Calculations on Sn2PbSe3 [P-3m1] with PET-OMAD-S (machine-learned potential) yield an atomic volume of 27 Å³ per atom.
Calculations on SiGe2C [P3m1] with rev-vdW-DF2 yield an atomic volume of 17 Å³ per atom.
Calculations on SnSi2C3 [P3m1] with PBEsol yield an atomic volume of 12 Å³ per atom.
Calculations on WO3 [Pm-3m] (-1.6% biaxial strain in the (111) plane) with PBE yield an atomic volume of 14 Å³ per atom. As measured, unstrained WO3 (P21/c) has a volume of 13.22 Å³/atom (diffraction).
Calculations on Ta3Nb3Ga2 [Pmm2] with PET-OMAD-S (machine-learned potential) yield an atomic volume of 17 Å³ per atom.
Calculations on titanium dioxide [P4_2/nmc] with LDA yield an atomic volume of 9 Å³ per atom. In experiments on TiO2 (P42/mnm), the volume is 10.41 Å³/atom (diffraction).
With MACE-MPA-0 (machine-learned potential), we obtain for Ni3Au [Imm2] an atomic volume of 13 Å³ per atom.
Calculations on CoCu [P-6m2] with PBE yield an atomic volume of 12 Å³ per atom.